As<sub>2</sub>MgSn<sub>2</sub> [R-3m] by hybrid DFT (HSE06) (remark: without LO-TO splitting) -> highest-frequency Γ mode without LO–TO splitting 206 cm^-1
Al<sub>6</sub>AsNP<sub>4</sub> [P3m1] by DFT (r2SCAN) -> computed smallest direct gap 0.705 eV
CrNi6Al [P4/mmm], on the lattice of CrNi6Sn by DFT (PBEsol) -> net magnetic moment μ 0.16 Bohr magnetons per atom
NbRh [Pmma] by DFT (PBEsol) -> average volume per atom 15.3 Å³/atom [experimental value: NbRh (P4/mmm): volume = 15.38 Å³/atom (diffraction)]
AgCu<sub>3</sub>Pt<sub>4</sub>Sb<sub>8</sub> [P-3m1] by MACE-MPA-0 (machine-learned potential) -> softest optical mode frequency at q = 0 (negative if unstable) 39.19 cm^-1
CV<sub>2</sub> [Pbcn], -1% uniaxial strain parallel to [100] by DFT (PBEsol) -> average volume per atom 10.6 Å³/atom [experimental value: unstrained CV2 (Pbcn): volume = 10.99 Å³/atom (diffraction)]
As<sub>2</sub>In<sub>3</sub>Sb [P-3m1], +2.4% uniaxial strain parallel to [0001] by DFT (r2SCAN) -> average volume per atom 25.0 Å³/atom
chalcopyrite CuGaTe2 [I-42d] by GW (G0W0 from PBE) -> computed bandgap 0.97 eV [experimental value: band gap = 1.24 eV (at about 300 K)]
S<sub>4</sub>Se<sub>6</sub>Ti<sub>5</sub> [C2/m], C2/m-ordered, unlike-pair fraction 23% by vdW-DF-C09 (remark: doubtful: it includes the strain energy of another functional's geometry) -> energy relative to the C2/m ordering with 53% unlike pairs 1.803 meV atom⁻¹
Mo<sub>3</sub>O<sub>12</sub>W [Cm], +2% biaxial strain parallel to (001) by hybrid DFT (HSE06) -> computed bandgap 3.30 eV
C<sub>4</sub>Nb<sub>2</sub>SiZr [P3m1] by optB88-vdW -> density of electronic states g(E) within roughly 0.2 eV on either side of the Fermi level 0.219 states/eV per atom
CoGe<sub>2</sub>Ni<sub>2</sub>W [P4mm] by hybrid DFT (HSE06) -> average volume per atom 13.2 Å³/atom
BaCl<sub>6</sub>Co<sub>2</sub> [P-31m] by DFT (PBEsol) -> average volume per atom 24.8 Å³/atom
Ag<sub>2</sub>GaIn<sub>2</sub>Sn<sub>3</sub> [C222] by v2-sregTM (remark: doubtful) -> density of electronic states g(E) within roughly 0.2 eV on either side of the Fermi level 0.347 states/eV per atom
Bi<sub>2</sub>PrZn<sub>3</sub> [P-3m1] by hybrid DFT (HSE06) -> net magnetic moment μ 0.35 Bohr magnetons per atom
Se3S [P1] by rev-vdW-DF2 -> average volume per atom 27.4 Å³/atom
NbTaTe<sub>8</sub>VW [Cm], +3% biaxial strain parallel to (100) by DFT-LDA -> density of electronic states g(E) within roughly 0.4 eV on either side of the Fermi level 0.629 states/eV per atom, spin polarisation near the Fermi level -7.40 %, largest single-site spin moment (m<sub>max</sub>) 1.219 μB
Ge<sub>2</sub>Hf<sub>2</sub>Pd<sub>4</sub>Si<sub>2</sub>Zr [Immm] by DFT-LDA -> density of electronic states g(E) within roughly 0.4 eV on either side of the Fermi level 0.338 states/eV per atom
FNa<sub>2</sub>S<sub>2</sub>V [C2/m], +2.25% [010]/[100] shear strain by DFT (r2SCAN) -> largest single-site spin moment (m<sub>max</sub>) 1.663 μB
TiRu3Al5 [Imm2], at 7.5 GPa by DFT (r2SCAN) -> longest Ti–neighbour distance in the first coordination sphere 2.932 Å, ΔV/V<sub>0</sub> -4.827 %
Se<sub>5</sub>Sn<sub>5</sub>TeZn [Pmm2] by SevenNet-l3i5 (machine-learned potential) -> average volume per atom 28.2 Å³/atom
SbAl4BAs6 [P3m1] by OFR2 -> average volume per atom 22.7 Å³/atom
C<sub>14</sub>H<sub>8</sub>Se<sub>2</sub> [P2<sub>1</sub>/c] by r2SCAN+D3(BJ) -> electron effective mass 2.16 m_e
Cl<sub>4</sub>H<sub>2</sub>Si<sub>2</sub> [P2<sub>1</sub>/c] by PBEsol+D3(BJ) (remark: doubtful) -> harmonic mean of the directional hole effective masses 5.829 m_e